Formula & Symmetry & Functional & Mean atomic volume [Å³ per atom] & observed \\
\hline
Mn3MgTe4 & P-4m2 & r2SCAN+rVV10 & 31.5 & - \\
Be2CaN2 & I4/mcm & r2SCAN+rVV10 & 10.5 & - \\
Ni2V & Fd-3m & r²SCAN & 11.6 & Ni2V (Immm): volume 11.57 Å³/atom (diffraction) \\
RbAu2TaTe4 & P2 & r²SCAN & 37.1 & - \\